DFT results

According to DFT-LDA, a bromine substitutional on tellurium (next to 4 Hg) in Hg₂CdTe₃ (space group P3m1, no. 156) (1/12 substitution) (remark: doubtful) has a substitution energy of -0.11 eV.

According to PET-OMat-S (machine-learned potential), Cr₃AlZn₂S₈ (space group R3̄m, no. 166) has a transverse elastic wave velocity in the polycrystal of 3.216 km s⁻¹ and a Debye temperature (elastic) of 407.6 K.

According to DFT-LDA, a (010)-oriented Ge₂SiC₃ surface (space group Cm, no. 8) (slab thickness = 9.6 Å) has an ionisation energy of 4.72 eV.

According to HSE06@PBE, a (112̄0)-oriented BiNbLi₂O₆ surface (space group R3̄, no. 148) (slab thickness = 10.4 Å) has an ionisation energy of 8.40 eV.

At the DFT (PBE) level, a sheet of TaSn2SSe5 shows a unit-cell parameter a of 6.631 angstrom, a unit-cell parameter b of 11.55 angstrom, an avg. NN distance rNN of 2.592 angstrom, a geometric thickness (center to center of the outermost atoms) of 3.113 angstrom and a mean bond length at the Ta site for 6-fold coordination of 2.595 angstrom.

At the DFT (PBEsol) level, a (110) film of Au5Ag (about 8 Å thick ({210} on the underlying cubic axes), with Ni for the outermost Au) shows an avg. NN distance rNN of 2.573 angstrom, a geometric thickness (center to center of the outermost atoms) of 6.211 angstrom and a substituent–host nearest-neighbor distance in the film of 2.463 angstrom.

At the r2SCAN meta-GGA level, a neutral vacancy on the selenium sublattice (site 3 of 4) in Zn₄MgSSe₄ (space group R3m, no. 160) (pure-element reservoirs, 30-atom supercell) shows a ΔEf of 3.96 eV.

According to DFT (PBE), a (010)-oriented Nb₂Se₃ surface (space group P2₁/m, no. 11) (slab thickness = 5.2 Å) has a calculated Eg of 0.30 eV. When bulk Nb2Se3 (P21/m) is measured, the band gap is 0 eV (a metal, no gap).

According to revTPSS, a zirconium substitutional on niobium (next to 3 C and 3 N) in Nb₂TaCN₂ (space group P3m1, no. 156) (1/8 substitution) (remark: doubtful: it includes the strain energy of another functional's geometry) has a substitution energy of 0.22 eV.

At the DFT (PBEsol) level, the (001) surface of Ni2GeSi (space group P21/m) (5.7 Å film) shows an electronic density of states near the Fermi level (within about 0.2 eV) of 0.561 states/eV per atom.

At the DFT (PBE) level, a (112̄0)-cut slab of MgSiAs₂ (approximately 10 Å thick, indexed in the ordered unit cell, with Bi on the outermost As sites) shows an electron affinity χ of 4.06 eV.

According to DFT-LDA, As substituting for Se (next to 1 Bi and 2 Sb) in a sheet of BiSbSe2Te (1 in 8) has a unit-cell parameter a of 4.071 angstrom, a unit-cell parameter b of 7.095 angstrom, a geometric thickness (center to center of the outermost atoms) of 7.266 angstrom, a ⟨d⟩ from the doped site to its 3 NNs of 2.762 angstrom and an areal strain based on area per atom of -1.137 %.